compound  space group  case  functional  remark  result  experimental value
AlSb  F-43m  +1.5% biaxial strain in the (110) plane, other dimensions held  r²SCAN  without LO-TO splitting  highest zone-center phonon frequency 306 cm⁻¹  unstrained AlSb (F-43m): highest zone-centre phonon = 319 cm⁻¹ (infrared reststrahlen reflectivity)
Fe$_{2}$Ni$_{3}$Cu  P4/mmm  -  EAM (force field)  -  elastic constant C44 102.2 GPa; Poisson's ratio (Hill average) 0.311; longitudinal speed of sound in a polycrystal 5.063 km/s; transverse speed of sound in a polycrystal 2.651 km/s; elastic Debye temperature 392.7 K  -
AgSnBr$_{3}$  P1  -  GGA-PBEsol  -  volume 33.9 Å³ per atom  -
Al2PTaO8  Cmmm  -  SevenNet-l3i5 (machine-learned potential)  -  lowest optical phonon at the zone centre (negative if imaginary) 48.55 cm⁻¹  -
Ca2LaYZn2  Pm  -  HSE  -  density of states within about 0.4 eV of the Fermi level 0.814 states/eV per atom; energy of mixing from CaLaZn and CaYZn in the I4mm structure 11.33 meV/atom  -
Hf$_{3}$Mo$_{2}$WN$_{6}$  R32  -  GGA-PBEsol  -  density of states within about 0.4 eV of the Fermi level 0.424 states/eV per atom; highest zone-centre vibration of the computed cell 632.3 cm⁻¹  -
Zr2Ti2C3  R-3m  -  HISS  -  density of states within about 0.2 eV of the Fermi level 0.570 states/eV per atom  -
Y$_{3}$CuNi$_{2}$  P4/mmm  -  HSE  -  volume 19.9 Å³ per atom  -
NbPdGe  P$\bar{6}$2m  -  GGA-PBEsol  -  elastic constant C33 262.2 GPa; elastic constant C44 110.8 GPa; Poisson's ratio (Hill average) 0.309; longitudinal speed of sound in a polycrystal 5.700 km/s; transverse speed of sound in a polycrystal 2.995 km/s; elastic Debye temperature 399.3 K  -
BiIn$_{3}$Se$_{6}$  Pm  on the lattice of BiSb3Se6  rVV10  -  lowest optical phonon at the zone centre (negative if imaginary) 28.44 cm⁻¹  -
Na$_{3}$BrI$_{2}$  I4/mmm  -  AM05  -  computed band gap 3.72 eV  -
BaInGeH  P3m1  -  LDA  -  formation energy -0.55 eV per atom  -